First-principles data

- hexagonal MgTi4C2S [P-6m2, #187]: r²SCAN phonon contribution to the resistivity at T = 300 K along the best-conducting axis 15.18 μΩ-cm, ρ_max/ρ_min over crystal directions 4.64, ρph(77 K) from Ziman's formula with r2SCAN 1.71 μΩ-cm, temperature coefficient of the phonon-limited resistivity at 300 K in r2SCAN 0.42 % per K, electron transport lifetime τtr at 300 K (Drude model, r2SCAN) 25.6 fs, plasma energy ħω_p (r2SCAN) 3.05 eV
- tetragonal AlZr2SiTe2 [P-4m2, #115]: r²SCAN phonon contribution to the resistivity at T = 300 K along the best-conducting axis 20.16 μΩ-cm, ρ_max/ρ_min over crystal directions 4.45, ρph(77 K) from Ziman's formula with r2SCAN 3.69 μΩ-cm, temperature coefficient of the phonon-limited resistivity at 300 K in r2SCAN 0.38 % per K, electron transport lifetime τtr at 300 K (Drude model, r2SCAN) 19.2 fs, plasma energy ħω_p (r2SCAN) 3.06 eV
- delafossite CoPdO2 [R-3m, #166]: GGA-PBEsol phonon contribution to the resistivity at T = 300 K along the best-conducting axis 3.01 μΩ-cm, ρ_max/ρ_min over crystal directions 233.21, ρph(77 K) from Ziman's resistivity formula 0.60 μΩ-cm, temperature coefficient of resistivity (TCR) due to electron-phonon scattering at 300 K 0.38 % per K, Drude transport lifetime τtr at T = 300 K 83.7 fs, plasma frequency (PBEsol) 3.60 eV [expt.: plasma energy = 0.285 eV (single crystal, along c, 295 K, polarized reflectance)]
- orthorhombic Pd2PtTl3 [Cccm, #66]: r²SCAN phonon contribution to the resistivity at T = 300 K along the best-conducting axis 11.60 μΩ-cm
- tetragonal YCo2Si2 [I4/mmm, #139]: GGA-PBEsol phonon contribution to the resistivity at T = 300 K along the best-conducting axis 9.69 μΩ-cm, ρ_max/ρ_min over crystal directions 1.79, ρ(300 K) for 8 nm × 8 nm wire 19.1 μΩ-cm
- cubic Ti2TaRu [Fm-3m, #225]: GGA-PBEsol phonon contribution to the resistivity at T = 300 K along the best-conducting axis 22.32 μΩ-cm, ρ_max/ρ_min over crystal directions 1.00, ρph(77 K) from Ziman's resistivity formula 3.49 μΩ-cm, temperature coefficient of resistivity (TCR) due to electron-phonon scattering at 300 K 0.36 % per K, Drude transport lifetime τtr at T = 300 K 4.6 fs, plasma frequency (PBEsol) 6.92 eV
- La5ThAl2 [Amm2]: GGA-PBEsol phonon contribution to the resistivity at T = 300 K along the best-conducting axis 174.92 μΩ-cm, ρ_max/ρ_min over crystal directions 2.13, ρph(77 K) from Ziman's resistivity formula 56.01 μΩ-cm, temperature coefficient of resistivity (TCR) due to electron-phonon scattering at 300 K 0.34 % per K, Drude transport lifetime τtr at T = 300 K 2.2 fs, plasma frequency (PBEsol) 3.05 eV
- Zr2BSe [P63/mmc]: GGA-PBEsol phonon contribution to the resistivity at T = 300 K along the best-conducting axis 24.36 μΩ-cm, ρ_max/ρ_min over crystal directions 3.29, ρph(77 K) from Ziman's resistivity formula 3.46 μΩ-cm, temperature coefficient of resistivity (TCR) due to electron-phonon scattering at 300 K 0.42 % per K, Drude transport lifetime τtr at T = 300 K 10.2 fs, plasma frequency (PBEsol) 3.88 eV
- tetragonal LiAu3 [I4/mmm, #139]: GGA-PBEsol phonon contribution to the resistivity at T = 300 K along the best-conducting axis 3.91 μΩ-cm, ρ_max/ρ_min over crystal directions 1.46, ρph(77 K) from Ziman's resistivity formula 0.98 μΩ-cm, temperature coefficient of resistivity (TCR) due to electron-phonon scattering at 300 K 0.35 % per K, Drude transport lifetime τtr at T = 300 K 21.6 fs, plasma frequency (PBEsol) 6.76 eV
- hexagonal SrPd3In2 [P6mm, #183]: r²SCAN phonon contribution to the resistivity at T = 300 K along the best-conducting axis 3.85 μΩ-cm, ρ_max/ρ_min over crystal directions 7.99, ρph(77 K) from Ziman's formula with r2SCAN 1.88 μΩ-cm, temperature coefficient of the phonon-limited resistivity at 300 K in r2SCAN 0.35 % per K, electron transport lifetime τtr at 300 K (Drude model, r2SCAN) 23.9 fs, plasma energy ħω_p (r2SCAN) 4.71 eV
- tetragonal LaPd2SiP [I4mm, #107]: r²SCAN phonon contribution to the resistivity at T = 300 K along the best-conducting axis 14.96 μΩ-cm, ρ_max/ρ_min over crystal directions 2.13, ρph(77 K) from Ziman's formula with r2SCAN 4.10 μΩ-cm, temperature coefficient of the phonon-limited resistivity at 300 K in r2SCAN 0.36 % per K, electron transport lifetime τtr at 300 K (Drude model, r2SCAN) 10.1 fs, plasma energy ħω_p (r2SCAN) 4.59 eV
- tetragonal BaMg2PbSn [P4/nmm, #129]: GGA-PBEsol phonon contribution to the resistivity at T = 300 K along the best-conducting axis 14.27 μΩ-cm, ρ_max/ρ_min over crystal directions 38.10, ρph(77 K) from Ziman's resistivity formula 4.67 μΩ-cm, temperature coefficient of resistivity (TCR) due to electron-phonon scattering at 300 K 0.343 % per K, Drude transport lifetime τtr at T = 300 K 13.0 fs, plasma frequency (PBEsol) 4.22 eV
- La2AsTe [R-3m]: GGA-PBEsol phonon contribution to the resistivity at T = 300 K along the best-conducting axis 22.87 μΩ-cm, ρ_max/ρ_min over crystal directions 1.30, ρph(77 K) from Ziman's resistivity formula 4.54 μΩ-cm, temperature coefficient of resistivity (TCR) due to electron-phonon scattering at 300 K 0.35 % per K, Drude transport lifetime τtr at T = 300 K 14.6 fs, plasma frequency (PBEsol) 3.68 eV
- tetragonal ScCo2B2 [I4/mmm, #139]: GGA-PBEsol phonon contribution to the resistivity at T = 300 K along the best-conducting axis 6.54 μΩ-cm, ρ_max/ρ_min over crystal directions 1.87, ρ(300 K) for 8 nm × 8 nm wire 14.2 μΩ-cm
- tetragonal TiZnAl2 [P4/mmm, #123]: GGA-PBEsol phonon contribution to the resistivity at T = 300 K along the best-conducting axis 5.87 μΩ-cm, ρ_max/ρ_min over crystal directions 1.24, ρph(77 K) from Ziman's resistivity formula 0.55 μΩ-cm, temperature coefficient of resistivity (TCR) due to electron-phonon scattering at 300 K 0.408 % per K, Drude transport lifetime τtr at T = 300 K 28.6 fs, plasma frequency (PBEsol) 5.04 eV
- C15 LuFe2 [Fd-3m]: GGA-PBEsol phonon contribution to the resistivity at T = 300 K along the best-conducting axis 21.35 μΩ-cm, mean current spin polarization ⟨P⟩ (e-ph scattering only) -9 %, magnitude of the mean phonon-limited current spin polarization 9 %, max. current spin polarization P_max over all directions (e–ph scattering only) 9 %
- Hf2SnN MAX phase [P63/mmc]: r²SCAN phonon contribution to the resistivity at T = 300 K along the best-conducting axis 14.07 μΩ-cm, ρ_max/ρ_min over crystal directions 2.94, ρph(77 K) from Ziman's formula with r2SCAN 2.73 μΩ-cm, temperature coefficient of the phonon-limited resistivity at 300 K in r2SCAN 0.389 % per K, electron transport lifetime τtr at 300 K (Drude model, r2SCAN) 8.3 fs, plasma energy ħω_p (r2SCAN) 5.70 eV
- hexagonal La3PdIn5 [P-62m, #189]: GGA-PBEsol phonon contribution to the resistivity at T = 300 K along the best-conducting axis 62.96 μΩ-cm, ρ_max/ρ_min over crystal directions 1.06, ρph(77 K) from Ziman's resistivity formula 12.88 μΩ-cm, temperature coefficient of resistivity (TCR) due to electron-phonon scattering at 300 K 0.35 % per K, Drude transport lifetime τtr at T = 300 K 17.8 fs, plasma frequency (PBEsol) 2.05 eV
- tetragonal K2Cd2GeAs [P4mm, #99]: r²SCAN phonon contribution to the resistivity at T = 300 K along the best-conducting axis 18.73 μΩ-cm, ρ_max/ρ_min over crystal directions 29.26, ρph(77 K) from Ziman's formula with r2SCAN 5.55 μΩ-cm, temperature coefficient of the phonon-limited resistivity at 300 K in r2SCAN 0.35 % per K, electron transport lifetime τtr at 300 K (Drude model, r2SCAN) 17.6 fs, plasma energy ħω_p (r2SCAN) 3.18 eV
- orthorhombic IrCuB [Fdd2, #43]: GGA-PBEsol phonon contribution to the resistivity at T = 300 K along the best-conducting axis 36.97 μΩ-cm, ρ_max/ρ_min over crystal directions 1.67, ρph(77 K) from Ziman's resistivity formula 8.51 μΩ-cm, temperature coefficient of resistivity (TCR) due to electron-phonon scattering at 300 K 0.379 % per K, Drude transport lifetime τtr at T = 300 K 19.0 fs, plasma frequency (PBEsol) 2.27 eV
- rhombohedral Zr2AsTe2 [R-3m, #166]: GGA-PBEsol phonon contribution to the resistivity at T = 300 K along the best-conducting axis 31.91 μΩ-cm, ρ_max/ρ_min over crystal directions 2.23, ρph(77 K) from Ziman's resistivity formula 6.31 μΩ-cm, temperature coefficient of resistivity (TCR) due to electron-phonon scattering at 300 K 0.36 % per K, Drude transport lifetime τtr at T = 300 K 9.1 fs, plasma frequency (PBEsol) 3.70 eV
- MAX-phase Ti2GeC: GGA-PBEsol phonon contribution to the resistivity at T = 300 K along the best-conducting axis 15.00 μΩ-cm, ρ_max/ρ_min over crystal directions 1.28, ρph(77 K) from Ziman's resistivity formula 1.87 μΩ-cm, temperature coefficient of resistivity (TCR) due to electron-phonon scattering at 300 K 0.41 % per K, Drude transport lifetime τtr at T = 300 K 14.3 fs, plasma frequency (PBEsol) 4.60 eV
- tetragonal RbCo2P2 [I4/mmm, #139]: r²SCAN phonon contribution to the resistivity at T = 300 K along the best-conducting axis 12.49 μΩ-cm, ρ_max/ρ_min over crystal directions 19.64, ρph(77 K) from Ziman's formula with r2SCAN 1.87 μΩ-cm, temperature coefficient of the phonon-limited resistivity at 300 K in r2SCAN 0.401 % per K, electron transport lifetime τtr at 300 K (Drude model, r2SCAN) 25.4 fs, plasma energy ħω_p (r2SCAN) 3.25 eV
- tetragonal LiPdH2 [P4/mmm, #123]: r²SCAN phonon contribution to the resistivity at T = 300 K along the best-conducting axis 5.09 μΩ-cm, ρ_max/ρ_min over crystal directions 3.94, ρph(77 K) from Ziman's formula with r2SCAN 0.33 μΩ-cm, temperature coefficient of the phonon-limited resistivity at 300 K in r2SCAN 0.532 % per K, electron transport lifetime τtr at 300 K (Drude model, r2SCAN) 17.9 fs, plasma energy ħω_p (r2SCAN) 6.36 eV
- orthorhombic YPt2 [Cmcm, #63]: GGA-PBEsol phonon contribution to the resistivity at T = 300 K along the best-conducting axis 9.28 μΩ-cm, ρ_max/ρ_min over crystal directions 1.81, ρph(77 K) from Ziman's resistivity formula 2.41 μΩ-cm, temperature coefficient of resistivity (TCR) due to electron-phonon scattering at 300 K 0.35 % per K, Drude transport lifetime τtr at T = 300 K 15.9 fs, plasma frequency (PBEsol) 5.11 eV
- PtAuInSn [P3m1]: GGA-PBEsol phonon contribution to the resistivity at T = 300 K along the best-conducting axis 7.94 μΩ-cm, ρ_max/ρ_min over crystal directions 2.88, ρph(77 K) from Ziman's resistivity formula 2.16 μΩ-cm, temperature coefficient of resistivity (TCR) due to electron-phonon scattering at 300 K 0.343 % per K, Drude transport lifetime τtr at T = 300 K 9.7 fs, plasma frequency (PBEsol) 7.04 eV
- tetragonal Pd5InSi [P4/mmm, #123]: r²SCAN phonon contribution to the resistivity at T = 300 K along the best-conducting axis 7.39 μΩ-cm
- hexagonal Zr6RhBi2 [P-62m, #189]: r²SCAN phonon contribution to the resistivity at T = 300 K along the best-conducting axis 25.70 μΩ-cm, ρ_max/ρ_min over crystal directions 4.56, ρph(77 K) from Ziman's formula with r2SCAN 9.74 μΩ-cm, temperature coefficient of the phonon-limited resistivity at 300 K in r2SCAN 0.352 % per K, electron transport lifetime τtr at 300 K (Drude model, r2SCAN) 8.4 fs, plasma energy ħω_p (r2SCAN) 3.29 eV
- tetragonal SrNiN [P4/mmm, #123]: GGA-PBEsol phonon contribution to the resistivity at T = 300 K along the best-conducting axis 1.37 μΩ-cm, ρ_max/ρ_min over crystal directions 20.04, ρph(77 K) from Ziman's resistivity formula 0.44 μΩ-cm, temperature coefficient of resistivity (TCR) due to electron-phonon scattering at 300 K 0.43 % per K, Drude transport lifetime τtr at T = 300 K 66.0 fs, plasma frequency (PBEsol) 4.46 eV
- ThRhPd2 [P4/mmm]: GGA-PBEsol phonon contribution to the resistivity at T = 300 K along the best-conducting axis 8.82 μΩ-cm, ρ_max/ρ_min over crystal directions 1.22, ρph(77 K) from Ziman's resistivity formula 1.85 μΩ-cm, temperature coefficient of resistivity (TCR) due to electron-phonon scattering at 300 K 0.35 % per K, Drude transport lifetime τtr at T = 300 K 20.4 fs, plasma frequency (PBEsol) 4.90 eV
- rhombohedral Ni2Po2Cl [R-3m, #166]: GGA-PBEsol phonon contribution to the resistivity at T = 300 K along the best-conducting axis 18.53 μΩ-cm, ρ_max/ρ_min over crystal directions 9.13, ρph(77 K) from Ziman's resistivity formula 5.16 μΩ-cm, temperature coefficient of resistivity (TCR) due to electron-phonon scattering at 300 K 0.35 % per K, Drude transport lifetime τtr at T = 300 K 15.4 fs, plasma frequency (PBEsol) 3.47 eV
- LaNiP [P63/mmc]: GGA-PBEsol phonon contribution to the resistivity at T = 300 K along the best-conducting axis 27.12 μΩ-cm, ρ_max/ρ_min over crystal directions 2.68, ρph(77 K) from Ziman's resistivity formula 5.08 μΩ-cm, temperature coefficient of resistivity (TCR) due to electron-phonon scattering at 300 K 0.37 % per K, Drude transport lifetime τtr at T = 300 K 18.9 fs, plasma frequency (PBEsol) 2.75 eV